Task: estimate the DFT-HSE06 result for IrNb₄Ti₅ (space group No. 123) (remark: doubtful: it relaxed to a cell whose proportions differ from the given one's by over 8%).
Answer: density of states N(E) averaged over approximately E_F ± 0.2 eV 1.066 states/eV per atom

Q: What does DFT-HSE06 give for FeRbCs₂F₆ (space group No. 87) (FM state)?
A: The computed bandgap is 5.13 eV.

Q: What does DFT-HSE06 give for B8 AlP?
A: The density of states N(E) averaged over approximately E_F ± 0.2 eV is 0.089 states/eV per atom.

Task: estimate the PET-OMat-S+D3(BJ) (machine-learned potential) result for C₁₂H₆Se₆ (space group No. 15) (remark: doubtful: it relaxed to a cell whose proportions differ from the given one's by over 8%).
Answer: lowest zone-center optical phonon frequency (negative if imaginary) 33.12 cm^-1

Task: estimate the DFT (LDA) result for AlPtCo₅Nb (space group No. 38) (remark: doubtful: it includes the strain energy of another functional's geometry).
Answer: heat of formation -0.23 eV atom⁻¹

Q: What does HSE06+D3 give for LuClAt₂ (space group No. 160)?
A: The computed bandgap is 2.79 eV.

Measurements on MnCu2GeS4 (Pmn21) find an ordered moment of 4.3 μB (for Mn, neutron diffraction).
Task: estimate the DFT-PBEsol result for MnCu₂GeS₄ (space group No. 121).
Answer: density of states N(E) averaged over approximately E_F ± 0.2 eV 0.118 states/eV per atom, spin polarization near the Fermi level 14.02 % and highest spin magnetic moment among all atomic sites 3.950 μ_B

Q: What does DFT-r2SCAN give for Pt₄S (space group No. 114)?
A: The heat of formation is 0.12 eV atom⁻¹.